- Zr5Ge3 (space group P63/mcm): r2SCAN0 heat of formation -0.95 eV/atom
- pyrite-type manganese ditelluride (space group Pa-3): PBE+D3 (remark: D3 may have made this false) lattice constant a 6.444 Å [lab value: a = 6.95 Å (C2 (pyrite type), diffraction)]
- wolframite-type zinc tungstate, geometry optimized with r2SCAN: RPA cohesion energy 5.31 eV/atom
- IrGe (space group Pnma): optB88-vdW heat of formation -0.29 eV/atom [lab value: formation enthalpy -66.2 kJ/mol (by direct synthesis calorimetry)]